Relaxed structures from a DFT study of interstitial Fe in Si2ON2 (Cmc21)

They can include metastable forms and reference structures, such as a clean host or a free molecule. Learned potentials proposed many of the starting structures, and made any amorphous part.

A periodic cell (FeN32O16Si32, charge +2, atomic moments summing to 3.9 μB), relaxed in r2SCAN with forces of up to 0.23 eV/Å left:
81
Lattice="8.8846 -5.5009 0 -8.8846 -5.5009 0 0 -5.5009 -9.712" pbc="T T T"
O -0.01 -15.139 -9.521
O -0.01 -9.829 -9.466
O -4.467 -12.561 -9.439
O 4.448 -12.561 -9.44
Fe -0.01 -13.075 -9.241
N -2.464 -14.399 -8.953
N 2.445 -14.399 -8.954
N -6.995 -11.675 -8.972
N -1.842 -11.746 -9.016
N 1.822 -11.746 -9.016
N 6.975 -11.675 -8.972
N -2.517 -8.942 -8.97
N 2.497 -8.941 -8.971
Si -1.624 -11.828 -7.271
Si 1.604 -11.828 -7.271
Si -6.019 -9.084 -7.274
Si -2.878 -9.069 -7.292
Si 2.857 -9.068 -7.292
Si 5.999 -9.084 -7.273
Si -1.575 -6.324 -7.279
Si 1.554 -6.324 -7.279
O -0.01 -12.259 -7.218
O -4.448 -9.421 -7.078
O 4.428 -9.421 -7.079
O -0.01 -6.66 -7.035
N -1.935 -10.318 -6.55
N 1.916 -10.317 -6.551
N -2.533 -13.063 -6.533
N 2.514 -13.063 -6.532
N -6.965 -10.31 -6.535
N 6.944 -10.31 -6.534
N -2.513 -7.562 -6.543
N 2.494 -7.561 -6.542
Si -1.581 -10.172 -4.86
Si 1.562 -10.172 -4.86
Si -2.865 -7.414 -4.862
Si 2.846 -7.413 -4.861
Si -1.572 -4.661 -4.853
Si 1.552 -4.661 -4.854
Si -5.998 -7.416 -4.848
Si 5.979 -7.417 -4.848
O -0.01 -9.848 -4.631
O -4.432 -7.073 -4.603
O 4.413 -7.072 -4.602
O -0.01 -4.303 -4.601
N -1.951 -11.686 -4.117
N 1.932 -11.686 -4.117
N -6.374 -8.936 -4.115
N -2.514 -8.935 -4.12
N 2.494 -8.935 -4.121
N 6.355 -8.936 -4.115
N -1.898 -6.195 -4.107
N 1.879 -6.194 -4.106
Si -2.895 -9.09 -2.456
Si 2.875 -9.089 -2.457
Si -7.325 -6.338 -2.446
Si -1.579 -6.335 -2.43
Si 1.559 -6.335 -2.43
Si 7.305 -6.338 -2.446
Si -2.886 -3.579 -2.442
Si 2.866 -3.579 -2.442
O -0.01 -12.151 -2.177
O -4.455 -9.418 -2.167
O 4.435 -9.418 -2.167
O -0.01 -6.697 -2.011
N -1.953 -10.319 -1.692
N 1.933 -10.319 -1.693
N -6.393 -7.569 -1.681
N -2.526 -7.575 -1.693
N 2.506 -7.575 -1.692
N 6.373 -7.57 -1.682
N -1.946 -4.819 -1.691
N 1.927 -4.819 -1.691
Si -2.927 -7.424 -0.038
Si 2.908 -7.423 -0.037
Si -7.288 -4.674 -0.032
Si 7.269 -4.674 -0.032
Si -1.574 -4.642 -0.033
Si 1.554 -4.642 -0.033
Si -2.862 -1.916 -0.011
Si 2.843 -1.916 -0.011

A periodic cell (FeN32O16Si32, charge -1, atomic moments summing to 1.1 μB), relaxed in r2SCAN with forces of up to 0.25 eV/Å left:
81
Lattice="8.8846 -5.5009 0 -8.8846 -5.5009 0 0 -5.5009 -9.712" pbc="T T T"
O 0.003 -9.563 -9.609
O 0.002 -15.363 -9.497
O -4.432 -12.578 -9.487
O 4.436 -12.58 -9.485
N -2.503 -14.441 -8.984
N 2.507 -14.441 -8.985
Fe 0.002 -12.329 -8.965
N -6.939 -11.7 -8.98
N -1.887 -11.693 -9.019
N 1.891 -11.693 -9.02
N 6.943 -11.7 -8.98
N -2.531 -8.961 -8.988
N 2.537 -8.962 -8.989
Si -6.014 -9.066 -7.299
Si -2.85 -9.137 -7.304
Si 2.855 -9.137 -7.304
Si 6.019 -9.066 -7.298
Si -1.575 -6.349 -7.306
Si 1.58 -6.35 -7.305
Si -1.251 -11.919 -7.176
Si 1.256 -11.919 -7.176
O 0.002 -6.657 -7.066
O -4.439 -9.409 -7.05
O 4.443 -9.407 -7.049
N -2.459 -13.079 -6.557
N 2.465 -13.079 -6.557
N -6.926 -10.34 -6.558
N -1.883 -10.344 -6.566
N 1.888 -10.345 -6.566
N 6.931 -10.34 -6.557
N -2.486 -7.601 -6.562
N 2.49 -7.602 -6.561
O 0.002 -12.087 -6.017
Si -1.538 -10.197 -4.886
Si 1.543 -10.198 -4.886
Si -2.867 -7.45 -4.893
Si 2.872 -7.45 -4.893
Si -6.025 -7.423 -4.899
Si 6.03 -7.423 -4.899
Si -1.575 -4.683 -4.887
Si 1.58 -4.683 -4.888
O -4.439 -7.125 -4.664
O 4.445 -7.125 -4.664
O 0.003 -4.389 -4.638
O 0.003 -9.791 -4.522
N -1.994 -11.672 -4.095
N 1.998 -11.673 -4.094
N -2.497 -8.953 -4.134
N 2.502 -8.954 -4.135
N -6.393 -8.936 -4.129
N 6.399 -8.936 -4.128
N -1.946 -6.2 -4.132
N 1.951 -6.199 -4.131
Si -2.869 -9.096 -2.466
Si 2.874 -9.096 -2.466
Si -1.579 -6.34 -2.459
Si 1.584 -6.341 -2.458
Si -2.862 -3.585 -2.461
Si 2.866 -3.585 -2.462
Si -7.303 -6.337 -2.449
Si 7.307 -6.337 -2.45
O 0.002 -12.153 -2.216
O -4.445 -9.415 -2.215
O 4.449 -9.416 -2.215
O 0.003 -6.685 -2.179
N -1.951 -10.331 -1.687
N 1.956 -10.33 -1.687
N -6.385 -7.585 -1.685
N -2.502 -7.585 -1.706
N 2.508 -7.585 -1.705
N 6.389 -7.585 -1.685
N -1.935 -4.826 -1.718
N 1.94 -4.826 -1.719
Si -2.864 -7.42 -0.024
Si 2.869 -7.419 -0.024
Si -7.3 -4.686 -0.019
Si 7.305 -4.686 -0.018
Si -1.536 -4.65 -0.041
Si 1.542 -4.649 -0.042
Si -2.877 -1.94 -0.013
Si 2.882 -1.939 -0.013

A periodic cell (FeN32O16Si32, charge +1, atomic moments summing to 2.9 μB), relaxed in r2SCAN:
81
Lattice="8.8846 -5.5009 0 -8.8846 -5.5009 0 0 -5.5009 -9.712" pbc="T T T"
Si -2.904 -12.94 -9.711
O 0.003 -15.18 -9.502
O 0.003 -9.831 -9.481
O -4.456 -12.552 -9.448
O 4.461 -12.552 -9.448
N -2.538 -14.453 -8.96
N 2.544 -14.453 -8.96
N -6.99 -11.689 -8.964
N -1.853 -11.737 -8.984
N 1.859 -11.738 -8.984
N 6.995 -11.689 -8.964
N -2.513 -8.944 -8.959
N 2.518 -8.944 -8.959
Si -1.57 -11.844 -7.259
Si 1.574 -11.844 -7.26
Si -5.994 -9.093 -7.276
Si -2.865 -9.083 -7.28
Si 2.869 -9.083 -7.279
Si 5.999 -9.092 -7.277
Si -1.561 -6.331 -7.275
Si 1.566 -6.33 -7.276
O 0.002 -12.199 -7.016
O -4.429 -9.423 -7.018
O 4.434 -9.424 -7.018
O 0.002 -6.66 -7.008
N -2.517 -13.074 -6.535
N 2.521 -13.074 -6.536
N -6.941 -10.319 -6.532
N -1.929 -10.326 -6.538
N 1.933 -10.326 -6.538
N 6.946 -10.319 -6.532
N -2.498 -7.571 -6.537
N 2.503 -7.571 -6.537
Si -1.567 -10.177 -4.856
Si 1.572 -10.177 -4.856
Si -6.003 -7.425 -4.855
Si -2.867 -7.426 -4.863
Si 2.873 -7.426 -4.863
Si 6.008 -7.425 -4.854
Si -1.568 -4.669 -4.859
Si 1.573 -4.67 -4.858
O 0.003 -9.849 -4.611
O -4.434 -7.095 -4.604
O 4.44 -7.096 -4.604
O 0.003 -4.347 -4.604
N -1.942 -11.688 -4.107
N 1.948 -11.688 -4.107
N -6.381 -8.935 -4.103
N -2.495 -8.936 -4.108
N 2.501 -8.936 -4.107
N 6.386 -8.936 -4.103
N -1.938 -6.185 -4.107
N 1.944 -6.186 -4.107
Si -2.869 -9.095 -2.439
Si 2.873 -9.095 -2.439
Si -7.313 -6.336 -2.435
Si -1.595 -6.329 -2.44
Si 1.599 -6.329 -2.44
Si 7.317 -6.336 -2.434
Si -2.874 -3.577 -2.433
Si 2.878 -3.577 -2.433
O 0.002 -12.164 -2.181
O -4.438 -9.41 -2.177
O 4.443 -9.411 -2.178
O 0.002 -6.69 -2.168
N -1.938 -10.326 -1.677
N 1.942 -10.326 -1.676
N -6.383 -7.572 -1.674
N -2.488 -7.584 -1.665
N 2.493 -7.584 -1.665
N 6.388 -7.573 -1.674
N -1.946 -4.826 -1.677
N 1.951 -4.826 -1.677
Fe 0.002 -7.277 -0.095
Si 2.909 -7.44 0.001
Si -7.302 -4.667 -0.006
Si -1.572 -4.659 -0.011
Si 1.577 -4.659 -0.011
Si 7.307 -4.667 -0.007
Si -2.852 -1.916 -0.002
Si 2.857 -1.916 -0.002

A periodic cell (FeN32O16Si32, charge -1, net moment 1 μB), relaxed in DD-RSH-CAM with forces of up to 0.15 eV/Å left:
81
Lattice="8.8846 -5.5009 0 -8.8846 -5.5009 0 0 -5.5009 -9.712" pbc="T T T"
Si -2.875 -12.99 -9.671
Si 2.882 -12.99 -9.675
Si -7.303 -10.229 -9.701
Si 7.308 -10.227 -9.699
Si -2.846 -7.468 -9.698
Si 2.851 -7.471 -9.7
O 0.003 -15.432 -9.504
O -4.461 -12.751 -9.48
O 4.466 -12.747 -9.475
Fe 0 -11.624 -9.336
N -1.97 -11.839 -8.887
N 1.971 -11.837 -8.899
N -6.911 -11.714 -8.935
N 6.917 -11.712 -8.933
N -6.375 -9.021 -8.944
N 6.38 -9.022 -8.939
N -2.363 -8.936 -8.945
N 2.367 -8.94 -8.946
Si -1.623 -11.894 -7.259
Si 1.62 -11.891 -7.269
Si -5.98 -9.129 -7.281
Si -2.811 -9.131 -7.311
Si 2.815 -9.132 -7.313
Si 5.984 -9.132 -7.277
Si -1.576 -6.36 -7.273
Si 1.582 -6.36 -7.275
O -0.001 -12.138 -7.086
O -4.397 -9.372 -7.112
O 4.4 -9.377 -7.111
O 0.003 -6.584 -7.058
N -6.864 -10.383 -6.496
N -1.982 -10.39 -6.494
N 1.982 -10.39 -6.499
N 6.869 -10.385 -6.492
N 6.398 -7.653 -6.479
N -6.398 -7.649 -6.486
N -2.424 -7.638 -6.504
N 2.432 -7.638 -6.507
Si -1.58 -10.236 -4.843
Si 1.582 -10.237 -4.847
Si -5.984 -7.48 -4.843
Si -2.828 -7.479 -4.843
Si 2.833 -7.48 -4.846
Si 5.988 -7.481 -4.838
Si -1.579 -4.716 -4.837
Si 1.586 -4.716 -4.84
O 0.003 -4.435 -4.673
O 0.002 -9.994 -4.643
O -4.406 -7.209 -4.643
O 4.411 -7.212 -4.638
N -2.015 -11.717 -4.08
N 2.017 -11.717 -4.083
N -6.393 -8.965 -4.089
N -2.432 -8.963 -4.069
N 2.437 -8.965 -4.073
N 6.4 -8.966 -4.084
N -1.948 -6.219 -4.063
N 1.954 -6.219 -4.067
Si -2.849 -9.093 -2.409
Si 2.855 -9.095 -2.413
Si -7.299 -6.351 -2.427
Si 7.303 -6.35 -2.425
Si -1.581 -6.322 -2.376
Si 1.592 -6.322 -2.381
Si -2.881 -3.594 -2.424
Si 2.886 -3.593 -2.427
O 0.002 -12.058 -2.292
O -4.425 -9.366 -2.23
O 4.43 -9.369 -2.231
O 0.006 -6.619 -2.116
N 1.979 -10.361 -1.653
N -6.393 -7.592 -1.667
N 6.397 -7.592 -1.665
N -1.949 -4.803 -1.69
N 1.957 -4.805 -1.693
N -1.975 -10.36 -1.65
N -2.466 -7.603 -1.636
N 2.475 -7.604 -1.641
O 0.008 -3.186 -0.549
Si -1.174 -4.298 -0.189
Si 1.181 -4.31 -0.187

A periodic cell (FeN32O16Si32, charge -2), relaxed in DD-RSH-CAM:
81
Lattice="8.8846 -5.5009 0 -8.8846 -5.5009 0 0 -5.5009 -9.712" pbc="T T T"
Si -7.311 -10.168 -9.707
Si 7.283 -10.168 -9.707
O -0.013 -9.968 -9.554
O -4.486 -12.648 -9.543
O 4.459 -12.648 -9.543
O -0.014 -15.336 -9.444
N -2.509 -14.409 -8.961
N 2.481 -14.409 -8.961
N -6.978 -11.67 -8.977
N -2.02 -11.663 -8.957
N 1.993 -11.664 -8.957
N 6.95 -11.67 -8.978
N -2.464 -8.912 -8.96
N 2.438 -8.912 -8.96
O -0.014 -7.532 -7.559
Si -1.603 -11.805 -7.301
Si 1.576 -11.805 -7.301
Si -6.015 -9.081 -7.28
Si 5.988 -9.081 -7.28
Si -2.84 -9.013 -7.285
Si 2.812 -9.013 -7.285
Si -1.259 -6.43 -7.34
Si 1.231 -6.43 -7.339
O -0.014 -12.098 -7.125
O -4.424 -9.287 -7.087
O 4.397 -9.285 -7.083
Fe -0.014 -4.562 -6.846
N -2.483 -13.058 -6.541
N 2.456 -13.058 -6.541
N -6.936 -10.301 -6.546
N -1.985 -10.312 -6.533
N 1.958 -10.312 -6.534
N 6.908 -10.303 -6.546
N -2.421 -7.532 -6.532
N 2.392 -7.531 -6.532
Si -1.597 -10.167 -4.87
Si 1.57 -10.167 -4.87
Si -6.025 -7.449 -4.872
Si -2.844 -7.379 -4.894
Si 2.817 -7.378 -4.894
Si 5.997 -7.448 -4.872
Si -1.299 -4.67 -4.842
Si 1.271 -4.67 -4.842
O -0.013 -9.942 -4.658
O -4.441 -7.166 -4.68
O 4.414 -7.163 -4.681
N -2.022 -11.656 -4.104
N 1.995 -11.656 -4.104
N -6.482 -8.922 -4.137
N -2.461 -8.897 -4.11
N 2.435 -8.897 -4.111
N 6.454 -8.923 -4.137
N -1.934 -6.165 -4.111
N 1.906 -6.165 -4.11
O -0.014 -4.363 -3.787
Si -2.888 -9.038 -2.455
Si 2.86 -9.038 -2.455
Si -2.849 -3.558 -2.486
Si 2.821 -3.558 -2.486
Si -7.314 -6.295 -2.445
Si -1.568 -6.295 -2.449
Si 1.54 -6.295 -2.449
Si 7.286 -6.295 -2.445
O -0.014 -12.014 -2.257
O -4.47 -9.295 -2.282
O 4.442 -9.295 -2.281
O -0.014 -6.623 -2.14
N -2.002 -10.298 -1.67
N 1.974 -10.298 -1.67
N -6.458 -7.57 -1.682
N -2.487 -7.552 -1.681
N 2.459 -7.552 -1.68
N 6.43 -7.57 -1.683
N -2.03 -4.827 -1.664
N 2.003 -4.828 -1.664
Si -2.908 -7.417 -0.021
Si 2.88 -7.417 -0.021
Si -1.6 -4.674 -0.019
Si 1.573 -4.674 -0.019
Si -2.837 -1.909 -0.01
Si 2.81 -1.909 -0.01

A periodic cell (FeN32O16Si32, charge -2, net moment 2 μB), relaxed in DD-RSH-CAM with forces of up to 0.13 eV/Å left:
81
Lattice="8.8846 -5.5009 0 -8.8846 -5.5009 0 0 -5.5009 -9.712" pbc="T T T"
Si -2.844 -12.926 -9.705
Si 2.816 -12.923 -9.71
Si -7.314 -10.214 -9.648
Si 7.288 -10.215 -9.648
O -0.014 -9.952 -9.62
O -0.013 -15.397 -9.452
O -4.421 -12.661 -9.533
O 4.393 -12.66 -9.54
N -6.923 -11.731 -8.986
N 6.889 -11.731 -8.99
N 1.949 -11.65 -8.951
N -2.517 -8.931 -8.97
N 2.49 -8.931 -8.972
N -2.466 -14.408 -8.929
N 2.442 -14.405 -8.934
N -1.974 -11.652 -8.948
O -0.021 -7.892 -7.863
Si -1.177 -6.734 -7.469
Si 1.136 -6.743 -7.463
Si -1.59 -11.778 -7.28
Si 1.57 -11.773 -7.282
Si -6.018 -8.992 -7.257
Si -2.875 -9.05 -7.289
Si 2.849 -9.046 -7.291
Si 5.995 -9.002 -7.252
O -0.01 -12.082 -7.071
O -4.443 -9.301 -7.092
O 4.417 -9.295 -7.088
Fe -0.016 -4.978 -6.857
N -2.553 -12.957 -6.53
N 2.545 -12.941 -6.536
N -1.975 -10.293 -6.519
N 1.946 -10.287 -6.522
N -2.428 -7.587 -6.543
N 2.4 -7.587 -6.543
N -6.927 -10.062 -6.433
N 6.889 -10.09 -6.43
Si -1.591 -10.149 -4.858
Si 1.567 -10.147 -4.86
Si -5.992 -7.382 -4.858
Si -2.827 -7.384 -4.905
Si 2.801 -7.38 -4.906
Si 5.967 -7.382 -4.857
Si -1.626 -4.617 -4.831
Si 1.591 -4.611 -4.84
O -4.411 -7.161 -4.664
O 4.386 -7.147 -4.674
O -0.012 -9.936 -4.639
O -0.017 -4.374 -4.567
N -2.032 -11.625 -4.076
N 2.01 -11.623 -4.078
N -2.429 -8.872 -4.084
N 2.408 -8.87 -4.087
N -6.426 -8.846 -4.05
N -2.028 -6.119 -4.072
N 1.998 -6.113 -4.077
N 6.388 -8.849 -4.05
Si -2.832 -9.038 -2.423
Si 2.804 -9.035 -2.424
Si -7.311 -6.292 -2.418
Si -1.598 -6.272 -2.436
Si 1.569 -6.269 -2.441
Si 7.287 -6.293 -2.417
Si -2.921 -3.529 -2.424
Si 2.891 -3.525 -2.425
O -0.012 -12.079 -2.26
O -4.414 -9.297 -2.231
O 4.385 -9.295 -2.221
O -0.015 -6.503 -2.246
N -2.43 -7.553 -1.651
N -6.4 -7.544 -1.671
N 2.402 -7.55 -1.656
N 6.376 -7.547 -1.674
N -2.043 -4.799 -1.663
N 2.013 -4.796 -1.668
N -1.969 -10.3 -1.636
N 1.941 -10.298 -1.637
Si -1.599 -4.658 -0.015
Si 1.572 -4.657 -0.017
Si -2.913 -1.923 -0.014
Si 2.884 -1.921 -0.01

A periodic cell (FeN32O16Si32, charge -1, net moment 3 μB), relaxed in DD-RSH-CAM with forces of up to 0.19 eV/Å left:
81
Lattice="8.8846 -5.5009 0 -8.8846 -5.5009 0 0 -5.5009 -9.712" pbc="T T T"
Si -2.88 -13 -9.664
Si 2.884 -12.998 -9.666
Si -7.305 -10.227 -9.698
Si 7.309 -10.229 -9.698
Si -2.849 -7.464 -9.698
Si 2.853 -7.464 -9.699
O 0.002 -15.419 -9.499
O -4.461 -12.74 -9.489
O 4.465 -12.742 -9.484
Fe 0 -11.661 -9.423
N -2.364 -8.934 -8.955
N 2.37 -8.934 -8.953
N -1.98 -11.874 -8.862
N 1.985 -11.868 -8.865
N -6.919 -11.713 -8.935
N 6.924 -11.714 -8.934
N -6.363 -9.033 -8.94
N 6.365 -9.036 -8.94
Si 1.62 -11.905 -7.25
Si -5.971 -9.136 -7.276
Si -2.804 -9.136 -7.32
Si 2.809 -9.135 -7.318
Si 5.976 -9.137 -7.276
Si -1.576 -6.363 -7.272
Si 1.581 -6.362 -7.273
Si -1.615 -11.907 -7.248
O 0.003 -12.153 -7.07
O -4.388 -9.381 -7.11
O 4.393 -9.381 -7.107
O 0.002 -6.584 -7.054
N -6.861 -10.387 -6.492
N -1.977 -10.393 -6.497
N 1.981 -10.392 -6.497
N 6.865 -10.388 -6.492
N -6.391 -7.66 -6.475
N 6.397 -7.663 -6.473
N -2.422 -7.643 -6.505
N 2.428 -7.641 -6.506
Si -1.577 -10.24 -4.846
Si 1.581 -10.239 -4.845
Si -5.975 -7.48 -4.84
Si -2.822 -7.479 -4.845
Si 2.827 -7.48 -4.845
Si 5.98 -7.48 -4.838
Si -1.58 -4.715 -4.839
Si 1.585 -4.714 -4.839
O 0.003 -4.43 -4.67
O 0.002 -9.999 -4.638
O -4.398 -7.208 -4.636
O 4.404 -7.209 -4.635
N -2.017 -11.719 -4.08
N 2.023 -11.718 -4.081
N -6.387 -8.965 -4.091
N -2.423 -8.963 -4.071
N 2.428 -8.962 -4.07
N 6.392 -8.966 -4.09
N -1.942 -6.219 -4.062
N 1.947 -6.219 -4.063
Si -2.838 -9.091 -2.41
Si 2.842 -9.091 -2.409
Si -7.3 -6.351 -2.428
Si 7.304 -6.351 -2.426
Si -1.593 -6.31 -2.376
Si 1.598 -6.309 -2.377
Si -2.896 -3.583 -2.434
Si 2.901 -3.582 -2.435
O 0.002 -12.062 -2.297
O -4.413 -9.36 -2.232
O 4.418 -9.362 -2.232
O 0.003 -6.585 -2.079
N -1.969 -10.36 -1.651
N 1.972 -10.36 -1.651
N -6.391 -7.59 -1.667
N 6.395 -7.59 -1.666
N -1.964 -4.788 -1.701
N 1.971 -4.789 -1.7
N -2.457 -7.601 -1.633
N 2.463 -7.6 -1.634
O 0.006 -3.154 -0.567
Si -1.175 -4.276 -0.213
Si 1.184 -4.28 -0.21

A periodic cell (FeN32O16Si32, charge -2, net moment 2 μB), relaxed in HSE06 with forces of up to 0.31 eV/Å left:
81
Lattice="8.8846 -5.5009 0 -8.8846 -5.5009 0 0 -5.5009 -9.712" pbc="T T T"
Si -2.853 -12.918 -9.71
Si -7.32 -10.201 -9.652
Si 7.292 -10.202 -9.651
O -0.013 -9.895 -9.604
O -4.424 -12.584 -9.497
O 4.399 -12.585 -9.5
O -0.014 -15.339 -9.425
N -6.953 -11.732 -9.003
N -1.942 -11.663 -8.961
N 1.917 -11.661 -8.962
N 6.925 -11.733 -9
N -2.545 -8.937 -8.981
N 2.518 -8.935 -8.983
N -2.51 -14.417 -8.948
N 2.483 -14.415 -8.95
O -0.016 -7.901 -7.825
Si -1.18 -6.717 -7.457
Si 1.147 -6.719 -7.461
Si -1.587 -11.791 -7.282
Si 1.564 -11.789 -7.283
Si -2.873 -9.052 -7.288
Si -6.015 -9.011 -7.26
Si 2.845 -9.048 -7.289
Si 5.988 -9.015 -7.259
O -0.011 -12.144 -7.034
O -4.438 -9.364 -7.049
O 4.409 -9.356 -7.046
Fe -0.014 -5.009 -6.867
N 2.579 -12.943 -6.55
N -2.449 -7.569 -6.551
N 2.419 -7.565 -6.554
N -2.595 -12.95 -6.548
N -1.941 -10.287 -6.532
N 1.913 -10.283 -6.534
N -6.958 -10.081 -6.458
N 6.92 -10.099 -6.459
Si -1.588 -10.141 -4.861
Si 1.563 -10.139 -4.862
Si -5.987 -7.373 -4.864
Si -2.832 -7.371 -4.904
Si 2.805 -7.368 -4.907
Si 5.961 -7.374 -4.863
Si -1.607 -4.606 -4.85
Si 1.573 -4.602 -4.85
O -0.012 -9.866 -4.599
O -4.41 -7.081 -4.628
O 4.384 -7.074 -4.636
O -0.017 -4.313 -4.493
N -2.001 -11.634 -4.09
N 1.976 -11.631 -4.09
N -6.387 -8.858 -4.073
N -2.466 -8.879 -4.098
N 2.442 -8.876 -4.099
N 6.354 -8.862 -4.074
N -1.979 -6.125 -4.093
N 1.949 -6.123 -4.096
Si -2.837 -9.049 -2.426
Si 2.809 -9.046 -2.427
Si -7.316 -6.304 -2.421
Si -1.593 -6.282 -2.442
Si 1.565 -6.279 -2.444
Si 7.291 -6.306 -2.42
Si -2.925 -3.539 -2.433
Si 2.897 -3.538 -2.434
O -0.013 -12.154 -2.231
O -4.414 -9.369 -2.195
O 4.386 -9.366 -2.189
O -0.014 -6.575 -2.2
N -1.935 -10.296 -1.65
N 1.907 -10.294 -1.652
N -6.365 -7.54 -1.687
N -2.468 -7.547 -1.667
N 2.44 -7.544 -1.669
N 6.341 -7.543 -1.686
N -2.016 -4.795 -1.68
N 1.987 -4.792 -1.681
Si 2.826 -7.415 0
Si -1.598 -4.654 -0.02
Si 1.571 -4.653 -0.021
Si -2.913 -1.913 -0.013
Si 2.888 -1.911 -0.014

A periodic cell (FeN32O16Si32, charge -4, net moment 2 μB), relaxed in HSE06 with forces of up to 0.12 eV/Å left:
81
Lattice="8.8846 -5.5009 0 -8.8846 -5.5009 0 0 -5.5009 -9.712" pbc="T T T"
Si -1.195 -10.131 -9.71
Si -2.79 -7.523 -9.708
Si 2.795 -7.522 -9.709
O 0.002 -15.407 -9.54
O -4.508 -12.738 -9.521
O 4.512 -12.742 -9.514
N -2.5 -14.463 -8.979
N 2.502 -14.462 -8.979
Fe 0.003 -11.881 -9.047
N -6.941 -11.707 -8.966
N -2.085 -11.67 -8.976
N 2.091 -11.666 -8.979
N 6.945 -11.707 -8.966
N -2.384 -8.986 -8.945
N 2.392 -8.985 -8.946
Si -2.84 -9.151 -7.318
Si 2.845 -9.15 -7.318
Si -6.038 -9.044 -7.299
Si 6.043 -9.045 -7.298
Si -1.582 -6.361 -7.296
Si 1.586 -6.36 -7.296
Si -1.213 -11.817 -7.248
Si 1.216 -11.817 -7.248
O -4.45 -9.36 -7.083
O 4.455 -9.359 -7.08
O 0.002 -6.643 -7.039
N -2.375 -13.091 -6.543
N 2.381 -13.09 -6.544
N -6.908 -10.354 -6.547
N 6.912 -10.355 -6.546
N -1.963 -10.347 -6.501
N 1.968 -10.347 -6.502
N -2.484 -7.61 -6.545
N 2.488 -7.609 -6.545
O 0.001 -11.954 -5.979
Si -1.528 -10.224 -4.872
Si 1.533 -10.224 -4.872
Si -2.885 -7.478 -4.882
Si 2.89 -7.478 -4.882
Si -6.069 -7.448 -4.91
Si 6.074 -7.448 -4.909
Si -1.586 -4.717 -4.875
Si 1.591 -4.717 -4.875
O -4.468 -7.181 -4.686
O 4.474 -7.182 -4.686
O 0.003 -4.462 -4.663
O 0.002 -9.774 -4.488
N -2.01 -11.683 -4.066
N 2.015 -11.683 -4.066
N -2.497 -8.97 -4.111
N 2.502 -8.97 -4.111
N -6.428 -8.949 -4.113
N 6.433 -8.95 -4.112
N -2.001 -6.213 -4.119
N 2.006 -6.213 -4.119
Si -2.904 -9.1 -2.449
Si 2.909 -9.1 -2.449
O 0.003 -6.797 -2.373
Si -1.572 -6.36 -2.432
Si 1.578 -6.36 -2.433
Si -7.292 -6.341 -2.43
Si 7.296 -6.341 -2.43
Si -2.795 -3.635 -2.427
Si 2.8 -3.634 -2.428
O 0.002 -12.055 -2.238
O -4.484 -9.421 -2.236
O 4.488 -9.422 -2.236
N -2.003 -10.349 -1.668
N 2.007 -10.348 -1.669
N -6.432 -7.615 -1.681
N -2.527 -7.602 -1.698
N 2.534 -7.601 -1.698
N 6.436 -7.616 -1.68
N -1.882 -4.86 -1.706
N 1.887 -4.86 -1.708
O 0.004 -3.45 -0.363
Si -2.894 -7.413 -0.001
Si 2.898 -7.412 -0.001
Si -7.291 -4.693 -0.011
Si 7.295 -4.694 -0.01
Si 1.203 -4.631 0

A periodic cell (FeN32O16Si32, charge -3, net moment 3 μB), relaxed in HSE06 with forces of up to 0.11 eV/Å left:
81
Lattice="8.8846 -5.5009 0 -8.8846 -5.5009 0 0 -5.5009 -9.712" pbc="T T T"
Si -2.796 -7.505 -9.707
Si 2.802 -7.503 -9.708
O 0.002 -15.355 -9.534
O -4.503 -12.691 -9.495
O 4.507 -12.696 -9.489
Fe 0.002 -12.127 -9.085
N -2.497 -14.438 -8.977
N 2.499 -14.436 -8.978
N -6.951 -11.696 -8.969
N -2.029 -11.652 -8.981
N 6.955 -11.697 -8.969
N 2.034 -11.649 -8.984
N -2.393 -8.986 -8.962
N 2.402 -8.985 -8.963
Si -2.825 -9.157 -7.325
Si 2.83 -9.157 -7.325
Si -6.017 -9.055 -7.3
Si 6.021 -9.055 -7.299
Si -1.579 -6.356 -7.296
Si 1.583 -6.355 -7.296
Si -1.223 -11.879 -7.212
Si 1.227 -11.879 -7.211
O -4.433 -9.383 -7.087
O 4.437 -9.382 -7.083
O 0.002 -6.635 -7.036
N -2.478 -7.615 -6.553
N 2.482 -7.615 -6.553
N -2.407 -13.093 -6.542
N 2.412 -13.092 -6.543
N -6.902 -10.35 -6.549
N -1.916 -10.353 -6.525
N 1.92 -10.353 -6.526
N 6.907 -10.351 -6.547
O 0.001 -12.01 -5.98
Si -1.53 -10.218 -4.873
Si 1.534 -10.218 -4.874
Si -2.876 -7.476 -4.889
Si 2.882 -7.476 -4.89
Si -6.051 -7.444 -4.897
Si 6.056 -7.445 -4.896
Si -1.583 -4.71 -4.878
Si 1.589 -4.71 -4.879
O -4.455 -7.168 -4.68
O 4.461 -7.169 -4.68
O 0.003 -4.443 -4.664
O 0.002 -9.787 -4.49
N -2.012 -11.678 -4.072
N 2.016 -11.678 -4.072
N -2.498 -8.968 -4.114
N 2.503 -8.968 -4.114
N -6.419 -8.949 -4.112
N 6.425 -8.95 -4.111
N -1.979 -6.215 -4.125
N 1.985 -6.215 -4.125
Si -2.905 -9.097 -2.448
Si 2.91 -9.097 -2.448
Si -1.573 -6.362 -2.445
Si 1.579 -6.362 -2.446
Si -7.294 -6.336 -2.434
Si 7.297 -6.336 -2.433
Si -2.803 -3.625 -2.427
Si 2.808 -3.623 -2.428
O 0.003 -6.796 -2.3
O 0.002 -12.069 -2.234
O -4.482 -9.424 -2.222
O 4.487 -9.425 -2.222
N -1.993 -10.339 -1.67
N 1.996 -10.338 -1.671
N -6.425 -7.606 -1.679
N -2.531 -7.591 -1.693
N 2.537 -7.59 -1.693
N 6.429 -7.607 -1.679
N -1.871 -4.856 -1.711
N 1.876 -4.855 -1.713
O 0.005 -3.473 -0.304
Si -2.901 -7.39 0.001
Si 2.906 -7.389 0.001
Si -7.293 -4.68 -0.011
Si 7.296 -4.68 -0.011
Si -1.218 -4.627 -0.032
Si 1.226 -4.627 -0.034
